monoclinic TiOF in P21/c by r2SCAN+rVV10 → formation energy -3.41 eV per atom
tetragonal NaMgP in P4/nmm, temperature: 300 by Boltzmann equation in r2SCAN → mean lattice thermal conductivity at 300 K by the Boltzmann equation in r2SCAN 2.48 W/(m K)
orthorhombic RbLiCoH5 in Pmmm by HSE06 hybrid DFT → theoretical least direct gap 2.34 eV
rhombohedral NaGaO2 in R-3m by r2SCAN meta-GGA (remark: without LO-TO splitting) → highest zone-center phonon frequency 576 cm⁻¹
YbMg(CO3)2 in R-3 by r2SCAN meta-GGA → volume 10.7 Å³ per atom
KCuH2 in C2/c by r2SCAN meta-GGA → net magnetic moment 0.00 μB per atom
monoclinic SrB2S4 in Cc by DFT-LDA → volume 20.1 Å³ per atom [observed: SrB2S4 (R-3): volume = 21.93 Å³/atom (diffraction)]
orthorhombic HfSb in Cmcm by r2SCAN, for the best-conducting or the mean polarisation → energy of the lowest plasmon for the best-conducting or the mean polarisation 17.80 eV